compound & space group & system & theory & remark & result & lab value \\
\hline
(010)-oriented gamma-caesium lead triiodide surface & - & 7.3 Å film & HSEsol & - & computed smallest direct gap 3.538 eV & - \\
NiCO3 & R-3c & - & DFT-PBE & not the ground state & lattice constant a 4.639 Å; lattice constant c 14.86 Å & a = 4.598, c = 14.723 Å (calcite type, 299 K, X-ray diffraction) \\
(100)-oriented MnP-type nickel monosilicide surface & - & 10.4 Å film & LDA (VWN) & - & computed band gap 0.00 eV & bulk NiSi (Pnma): band gap = 0 eV (a metal, no gap) \\
Mg2SSe & R3m & - & DFT (r2SCAN) & - & computed smallest direct gap 3.239 eV & - \\
lanthanum tritelluride & - & sulfur-for-tellurium substitution (5-fold site) in a sheet, 1 in 24 & DFT-PBE & - & lattice constant a 4.413 Å; height between the outermost atoms 9.550 Å; mean distance from the doped site to its 5 nearest neighbours 3.151 Å; change in area per atom -0.764 % & - \\
(110)-oriented c-boron monoarsenide surface & - & 5.1 Å film & DFT (r2SCAN) & - & mean distance to the nearest neighbour 2.042 Å; distance between the film's outermost nuclei 3.780 Å; shortest distance between two atoms 2.028 Å & - \\
(110)-oriented zinc orthosilicate-II surface & - & 9.9 Å film & DFT-PBE & - & ionization potential 7.71 eV & - \\
(110)-oriented aluminium nitride surface & F$\bar{4}$3m & 12.4 Å film & RPBE & doubtful: it includes the strain energy of another functional's geometry & surface energy 2.12 J/m² & - \\
Co$_{2}$Cr$_{3}$FeO$_{8}$ & R$\bar{3}$m & - & rigid-ion Morse (force field) & not the ground state & bulk modulus 180 GPa & - \\
Hf$_{3}$S$_{4}$Se$_{2}$ & Cm & ultrathin sheet, 2 layers & PBE+D3(BJ) & - & hole mass (harmonic mean over directions) 0.215 m_e & - \\
MnO$_{4}$V & Pmn2$_{1}$ & - & WC & - & density of states within about 0.4 eV of the Fermi level 0.331 states/eV per atom; spin polarisation near the Fermi level 79.17 %; largest spin moment on one atom 2.797 μB & - \\
CuAu-ordered copper indium disulfide & - & zinc-for-copper substitution, 1 in 8 & AM05 & - & computed gap between filled and empty levels 0.000 eV & - \\
ordered GaTe$_{0.5}$Se$_{0.5}$ & - & neutral vacant selenium site in a sheet, 36-atom cell & PBE+D3(BJ) & doubtful & ionization potential 4.83 eV & - \\
BrClNa$_{6}$O$_{2}$ & Fm$\bar{3}$m & - & PET-MAD-S 1.6 (machine-learned potential) & doubtful: the cell and its end members may not have kept one structure & energy of mixing from Na3OCl and Na3OBr in the Pm-3m structure 1.178 meV/atom & - \\
SnGeSTe & Cm & (010) surface, 6.3 Å film & HSE06@PBE & - & electron affinity 4.01 eV & - \\
(010)-oriented CN$_{2}$Ta$_{3}$ surface & Amm2 & 4.6 Å film & DFT (LDA) & - & work function 4.37 eV & - \\
(11$\bar{2}$0)-oriented zinc silicon nitride surface & P3m1 & 6.1 Å film & DFT-PBE & - & ionization potential 5.35 eV & - \\
Pb5Se4Te & C2/m & - & DFT-PBEsol & - & shortest distance between two atoms 3.031 Å & - \\
CdH$_{4}$O$_{4}$Zn & P2/m & neutral vacant oxygen site (3-fold site), 30-atom cell, from the pure elements & rev-vdW-DF2 & - & formation energy 3.23 eV & - \\
3C-SiC & F-43m & (110) surface, 9.2 Å film, hydrogen-capped & DFT-PBEsol & - & electron affinity 3.19 eV & - \\
Ga5As2Sb3 & - & (100) film, about 8 Å thick ({110} on the underlying cubic axes) & DFT-PBEsol & - & electron affinity 3.99 eV & - \\
ordered Mg$_{0.8}$Zn$_{0.2}$O & R$\bar{3}$m & neutral vacant magnesium site (site 1 of 2), 40-atom cell & DFT (LDA) & - & net spin moment of the cell 0.000 μB; largest spin moment on one atom 0.000 μB & - \\
(001)-oriented α-magnesium dihydride surface & - & 13.5 Å film & hybrid DFT (HSE06) & - & computed band gap 4.42 eV & - \\
AlGa$_{2}$In$_{2}$Sb$_{5}$ & R3m & - & DFT-PBE & - & formation energy -0.12 eV per atom & - \\